DFT results

Q: What does PET-OMAD-S+D3(BJ) (machine-learned potential) give for C14H14N4O4 [P-1] ((100) plane strained biaxially by +4.5%)?
A: The atomic volume is 9.2 Å³/atom.
As measured, unstrained C14H14N4O4 (P-1) has a volume of 9.93 Å³/atom (298 K, diffraction).

Task: estimate the r²SCAN result for V3MoN2 [P3m1].
Answer: density of states N(E) averaged over approximately E_F ± 0.2 eV 0.606 states/eV per atom, G_H 119.7 GPa, Young's modulus (Voigt–Reuss–Hill average) 311.5 GPa, C11 446.1 GPa, C12 97.29 GPa and C13 212.9 GPa

Q: What does r²SCAN give for Al4N2AsP [P3m1] (under 10 GPa pressure)?
A: The lattice parameter along the a axis is 3.063 Å, the lattice constant c is 13.37 Å, the density is 3.695 g/cm³, the ⟨d_NN⟩ is 2.058 Å and the mean P-site bond distance (CN = 10) is 2.762 Å.

Task: estimate the rev-vdW-DF2 result for F [P21/c].
Answer: lattice parameter β (conventional cell) 120.8 degrees

Task: estimate the r²SCAN result for SrZnGe2O6 [R-3].
Answer: electron effective mass 0.38 m_e

Task: estimate the SevenNet-l3i5 (machine-learned potential) result for α-AgGaO2.
Answer: atomic volume 12.6 Å³/atom
Experiment gives AgGaO2 (Pna21) a volume of 13.59 Å³/atom (293 K, diffraction).

Task: estimate the PET-OMat-S (machine-learned potential) result for Ir7Ni [Fm-3m] (under uniaxial strain of +3% in the [110] direction, other dimensions fixed).
Answer: energy relative to the unstrained structure 20.15 meV/atom and longitudinal stress in uniaxial tension (+) or compression (−) 14.49 GPa

Task: estimate the GGA-PBEsol result for Ti3InO [Cmcm] (under 9 GPa pressure).
Answer: density of states N(E) averaged over approximately E_F ± 0.2 eV 0.561 states/eV per atom

Task: estimate the GGA-PBEsol result for AgSbTe [Pnma].
Answer: density of states N(E) averaged over approximately E_F ± 0.4 eV 0.159 states/eV per atom, G_H 10.45 GPa, Young's modulus (Voigt–Reuss–Hill average) 28.94 GPa, ν_H 0.384, longitudinal sound velocity v_l (polycrystalline) 2.999 km/s and shear sound speed (polycrystalline) 1.301 km/s

Q: What does LDA give for ZrTiO4 [P-421m] (uniaxially strained by +1% along [001])?
A: The hole conductivity effective mass (directional harmonic mean) is 2.163 m_e.

Q: What does HSE give for CaOF [C2/m]?
A: The ΔH_f is -3.03 eV/atom.

Q: What does EAM (force field) give for Co2Cu5Al [R-3m] (+0.75% uniaxial strain along [0001])?
A: The atomic volume is 12.2 Å³/atom.